At the r²SCAN level, Co₄Ni₃Pd₃ in P3m1, no. 156 (+1% strain applied along the [112̄0] axis) shows a D(E) averaged from about 0.2 eV below to about 0.2 eV above EF of 1.010 states/eV per atom, a spin polarization around the Fermi energy of -71.79 % and a maximum site-projected spin moment of 2.068 μ_B.

According to WC, BaO₆PbTa₂ in P4/mmm, no. 123 has a D(E) averaged from about 0.2 eV below to about 0.2 eV above EF of 0.346 states/eV per atom.

At the DFT-LDA level, Cu₃NiPdSc in R3m, no. 160 (+1.5% (0001) biaxial strain, out-of-plane dimension fixed) shows a D(E) averaged from about 0.2 eV below to about 0.2 eV above EF of 0.443 states/eV per atom.

At the optB88-vdW level, C₂Mn₄PtV in Immm, no. 71 shows a D(E) averaged from about 0.2 eV below to about 0.2 eV above EF of 1.037 states/eV per atom.

According to rSCAN, GaGeMn in P4/nmm, no. 129 (ε_biax = +2.4% in the (001) plane) has a D(E) averaged from about 0.2 eV below to about 0.2 eV above EF of 0.531 states/eV per atom, a spin polarization around the Fermi energy of -22.20 % and a maximum site-projected spin moment of 3.124 μ_B. In experiments on unstrained GaGeMn (Cu2Sb type, P4/nmm), the ordered moment is 1.66 μB (for Mn, M(I) site).

At the r²SCAN level, T′-CuLa₂O₄ in I4/mmm, no. 139 (strained +1.2% in shear between [100] and [001]) shows a D(E) averaged from about 0.2 eV below to about 0.2 eV above EF of 0.107 states/eV per atom, a strain energy of 0.296 meV/atom and a stress in shear of 0.562 GPa.

At the OFR2 level, CoIr₂Si₃Ti₃ in P3m1, no. 156 shows a D(E) averaged from about 0.2 eV below to about 0.2 eV above EF of 0.689 states/eV per atom.

At the rev-vdW-DF2 level, Cu2In2O2SSe in P4mm shows a D(E) averaged from about 0.2 eV below to about 0.2 eV above EF of 0.282 states/eV per atom.

According to BEEF-vdW, NiVSb2 in P63/mmc has a D(E) averaged from about 0.2 eV below to about 0.2 eV above EF of 0.735 states/eV per atom.

At the GGA-PBEsol level, AlO₃Ru in R3̄, no. 148 shows a D(E) averaged from about 0.2 eV below to about 0.2 eV above EF of 0.404 states/eV per atom, a spin polarization around the Fermi energy of -90.13 % and a maximum site-projected spin moment of 0.874 μ_B.

At the HSE12 level, Cu₅Mg in P6̄2m, no. 189 shows a D(E) averaged from about 0.2 eV below to about 0.2 eV above EF of 0.211 states/eV per atom.

At the r²SCAN level, AgCo₂RhSc₄ in R3̄m, no. 166 (remark: doubtful: a missing or small moment may come from starting with too little spin, or none) shows a D(E) averaged from about 0.2 eV below to about 0.2 eV above EF of 0.596 states/eV per atom.

At the r²SCAN level, TiRu4Ge3 in I4/mmm shows a D(E) averaged from about 0.2 eV below to about 0.2 eV above EF of 0.124 states/eV per atom, a G_VRH of 74.69 GPa, a Hill-averaged Young's modulus of 202.9 GPa, a C11 of 363.9 GPa, a C12 of 206.1 GPa and a C13 of 146.3 GPa.

At the OFR2 level, CuHfTi in P4/nmm, no. 129 (ε_biax = -1.5% in the (110) plane) shows a D(E) averaged from about 0.2 eV below to about 0.2 eV above EF of 0.574 states/eV per atom.

According to LDA (VWN), CuAu-type NiPt has a D(E) averaged from about 0.2 eV below to about 0.2 eV above EF of 1.811 states/eV per atom, an average band velocity magnitude at EF of 2.863 10⁵ m/s, a spin polarization around the Fermi energy of -23.83 % and a maximum site-projected spin moment of 0.487 μ_B. Experimentally, Ni0.5Pt0.5 (alloy, Fm-3m) has an ordered moment of 0.28 μB (for Ni, magnetic diffuse neutron scattering).

According to DFT-LDA, Cs₂O₆RbRh in Fm3̄m, no. 225 (ε_biax = +2% in the (001) plane) (remark: doubtful: the average over energy may be far from the value at the Fermi level itself, and can even change the other way) has a D(E) averaged from about 0.2 eV below to about 0.2 eV above EF of 1.636 states/eV per atom.